Simulation summary

We ran vdW-DF2 on Pt8Ta in I4/mmm (uniaxially strained by -1.6% along [100]) and found that its cell volume per atom is 17.3 A^3/atom. When VZrTa10 in C2/m is calculated with PET-OMat-S (machine-learned potential), the cell volume per atom is 18.2 A^3/atom. We ran DFT (LDA) on Ga2BrCl in Amm2 (remark: doubtful: it relaxed to a cell whose proportions differ from the given one's by over 8%) and found that its cell volume per atom is 25.6 A^3/atom. We ran r2SCAN+D3(BJ) on ordered PtS0.75Se1.25 in P3m1 (+2% (0001) biaxial strain) and found that its cell volume per atom is 19.9 A^3/atom. When SnInAu in F-43m is calculated with DFT-PBEsol, the cell volume per atom is 24.0 A^3/atom. We ran DFT-r2SCAN on Al4N3P in Pm (+1.5% biaxial strain in the (001) plane) and found that its cell volume per atom is 12.7 A^3/atom. When Al3Rh2Ta in P4/mmm is calculated with optPBE-vdW, the cell volume per atom is 14.7 A^3/atom. We ran DFT-PBEsol on delafossite YCuO2 in R-3m (+1% uniaxial strain along [11-20]) and found that its cell volume per atom is 15.1 A^3/atom. We ran DFT-r2SCAN on HfMnCoRh in F-43m and found that its cell volume per atom is 14.9 A^3/atom. We ran mBEEF on NbHfCN in I4_1md and found that its cell volume per atom is 11.3 A^3/atom. We ran DFT-PBEsol on InAuTe2 in P1 and found that its cell volume per atom is 29.7 A^3/atom. We ran DFT (LDA) on SnMg2GeN4 in Pmn2_1 (uniaxially strained by -1.5% along [100]) and found that its cell volume per atom is 12.3 A^3/atom. When rutile SnO2 (+1.5% (100) biaxial strain) is calculated with WC, the cell volume per atom is 12.2 A^3/atom. In the lab, unstrained SnO2 (P42/mnm) shows a volume of 11.92 Å³/atom (diffraction). When Hg2Zn4S3Te3 in P3m1 is calculated with DFT-r2SCAN, the cell volume per atom is 26.1 A^3/atom. We ran vdW-DF2 on PtPd2ReO6 in Cmmm and found that its cell volume per atom is 12.6 A^3/atom. We ran HSE12+SOC on GeTe2 in Pbcn and found that its cell volume per atom is 30.8 A^3/atom. We ran DFT-r2SCAN on Zn2BeMnO4 in I-42m (uniaxially strained by -0.8% along [110]) and found that its cell volume per atom is 10.6 A^3/atom. We ran vdW-DF3-opt2 on ScLaNa2SeS3 in Pm (-1% (010) biaxial strain) and found that its cell volume per atom is 22.9 A^3/atom. We ran DFT-r2SCAN on MgRbCl3 in Pm-3m and found that its cell volume per atom is 25.1 A^3/atom. In the lab, MgRbCl3 (P63/mmc) shows a volume of 25.54 Å³/atom (diffraction). When Cd2PbS2Te in P3m1 is calculated with DFT-PBEsol, the cell volume per atom is 31.0 A^3/atom. When BiTlS2 in R-3m (pressurized to 2 GPa) is calculated with SCAN, the cell volume per atom is 26.0 A^3/atom. Measurements on BiTlS2 (R-3m) at ambient pressure find a volume of 26.59 Å³/atom (295 K, diffraction). We ran r2SCAN+D3(BJ)-ATM on LiTiIrSi in F-43m and found that its cell volume per atom is 13.1 A^3/atom. We ran PET-OMAD-S+D3(BJ) (machine-learned potential) on GaZn3ScSe6 in R3m and found that its cell volume per atom is 22.3 A^3/atom. We ran CHGNet 0.3.0 (machine-learned potential) on Ni3ZnC in Pm-3m (-0.8% biaxial strain in the (001) plane) and found that its cell volume per atom is 10.5 A^3/atom.